First-principles data

(010)-oriented Sb₄S₃Te₃ surface in C2/m, no. 12, 8.2 Å thick layer
functional: PW91
conduction band minimum below the vacuum level: 3.67 eV

C14 ZrMn₂
functional: AM05
remark: doubtful: it includes the strain energy of another functional's geometry
formation energy from the elements: -0.23 eV atom⁻¹
experimental value: formation enthalpy -74.1 kJ/mol, or -0.256 eV/atom (powder, high-temperature direct synthesis calorimetry)

monoclinic HfO2 in P21/c, (001) surface, 10.4 Å film
functional: DFT-r2SCAN
remark: doubtful: the cells may differ in a second way, such as a distortion that only some of them made, so their differences needn't come from the stated change
conduction band minimum below the vacuum level: 3.17 eV
experimental value: HfO2 (phase not stated): electron affinity 2.5 eV

AgFeMo₂O₈ in P2, no. 3, neutral O vacancy (site 1 of 4), 24-atom host supercell, chemical potentials taken from the elemental phases
functional: DFT-PBE
remark: not the ground state
ΔEf: 2.67 eV

Nb8As5P3 in P1
functional: DFT-PBE
DOS within ~0.4 eV of EF: 0.286 states/eV per atom
enthalpy of mixing ΔH_mix from the I41md end members NbP and NbAs: 13.34 meV/atom

InAuNiSn in P3m1, (11-20) surface, 6.2 Å film
functional: DFT-PBEsol
surface energy σ: 1.04 J/m²

(010)-oriented HfNbN₂ surface in C2/m, no. 12, 6.1 Å thick layer
functional: MACE-MPA-0 (machine-learned potential)
surface energy σ: 2.04 J/m²

Pb₂ZrTiO₆ (PZT 50/50) in P4mm, no. 99
functional: DFT-HSE06
calculated maximum gap around the Fermi energy: 3.756 eV
calculated energy gap between occupied and unoccupied states: 3.756 eV